Computed values

Ga3P2Sb [I-4m2], -3% biaxial strain in the (110) plane | HSE06@PBE | calculated E_gap 1.05 eV; vs experiment: Ga3P2Sb (alloy, F-43m): band gap 1.65 eV (film)
Mg2ZnO3 [P-3m1], (0001) biaxial strain, ε = -1.2% | PBE0@PBE | calculated E_gap 5.72 eV
Cs2CdS2O6 [R-3m], 3 GPa | HSE06@PBE | calculated E_gap 5.12 eV
ZrTaW2Si8 [C222] | DFT (PBEsol) | calculated E_gap 0.00 eV
Ag2BiSbS4 [C2/m], fixed Ag2BiAsS4 cell | DFT (PBEsol) | calculated E_gap 0.17 eV
Fe2Ni2N [P4/mmm], +2.4% biaxial strain in the (001) plane, other dimensions held | DFT (PBE) | calculated E_gap 0.00 eV
InSbPAs [Pmm2], (010) biaxial strain, ε = +1.5% | PW91 | calculated E_gap 0.00 eV
Al3PAs2 [Cmc21] | GW (G0W0@PBE) | calculated E_gap 2.47 eV
GeHfO4 [Cmmm] | GW (G0W0@PBEsol) | calculated E_gap 3.20 eV
post-perovskite calcium iridate | HSE03 | calculated E_gap 0.00 eV; vs experiment: band gap 0.34 eV (post-perovskite, resistivity)
rutile titanium(IV) oxide [P42/mnm], (001) biaxial strain, ε = +1.5% | DFT (PBE) | calculated E_gap 1.90 eV; vs experiment: unstrained TiO2 (rutile, P42/mnm): band gap 3.0 eV (direct)
GaB2As3 [P3m1] | DFT (r2SCAN) | calculated E_gap 0.42 eV
AgCu3OS [R3m] | GW (G0W0@PBE) | calculated E_gap 1.79 eV
PbSrHfTiO6 [Pmm2] | LDA+U | calculated E_gap 2.64 eV
NiAgCu4 [R-3m] | vdW-DF-cx (remark: doubtful: it relaxed to a cell whose proportions differ from the given one's by over 8%) | calculated E_gap 0.00 eV
potassium hexaiodotellurate(IV) (K2TeI6) [Fm-3m] | HSE06@PBE | calculated E_gap 1.82 eV; vs experiment: K2TeI6 (P21/c): optical gap 1.38 eV (optical)
SnWO5 [Pmn21], -4.5% biaxial strain in the (010) plane, other dimensions held | PBE0@PBE | calculated E_gap 3.51 eV
zinc-blende ZnTe | GW (G0W0@PBE) | calculated E_gap 2.04 eV; vs experiment: band gap 2.25 eV (sphalerite, at Γ)
La2Li3Ag [R-3m] | WC | calculated E_gap 0.00 eV
SnGe3Se4 [Pm], +1% uniaxial strain along [100] | DFT (r2SCAN) | calculated E_gap 0.85 eV
Ba2CaZr3O9 [P-3m1] | hybrid DFT (HSE06) | calculated E_gap 4.73 eV
Ba2TiSnO6 [P4/mmm] | DFT (PBEsol) | calculated E_gap 2.50 eV
TiCrC2 [R-3m], +0.5% biaxial strain in the (0001) plane | DFT-LDA | calculated E_gap 0.00 eV
GaB3N3P [Cm] | PBE0@PBE | calculated E_gap 3.07 eV
WV3Se7Te [P3m1], fixed WMo3Se7Te cell | vdW-DF2 | calculated E_gap 0.00 eV
NaLaTi2O6 [Fm-3m] | hybrid DFT (HSE06) | calculated E_gap 3.22 eV
InAlO3 [P63/mmc] | DFT (PBE) | calculated E_gap 2.16 eV
BeZnSeTe [P3m1], (0001) biaxial strain, ε = +0.75% | r²SCAN+D3(BJ) | calculated E_gap 1.76 eV
P-copper tungsten sulfide, (001) biaxial strain, ε = -3% | PBE0 | calculated E_gap 2.78 eV; vs experiment: unstrained Cu2WS4 (I-42m): band gap 2.1 eV (powder, diffuse reflectance)
silicon(IV) selenide (SiSe2) [Pa-3], fixed SiS2 cell | WC | calculated E_gap 0.00 eV; vs experiment: unstrained SiSe2 (phase not stated): band gap 2.4 eV
LiTi3S6 [P-3m1], (0001) biaxial strain, ε = +3% | PBE+D3(BJ) | calculated E_gap 0.00 eV
Ge4SSe2Te [Pm], shear strain of +3.38% between the [100] and [010] directions | GW (G0W0@PBE) | calculated E_gap 0.79 eV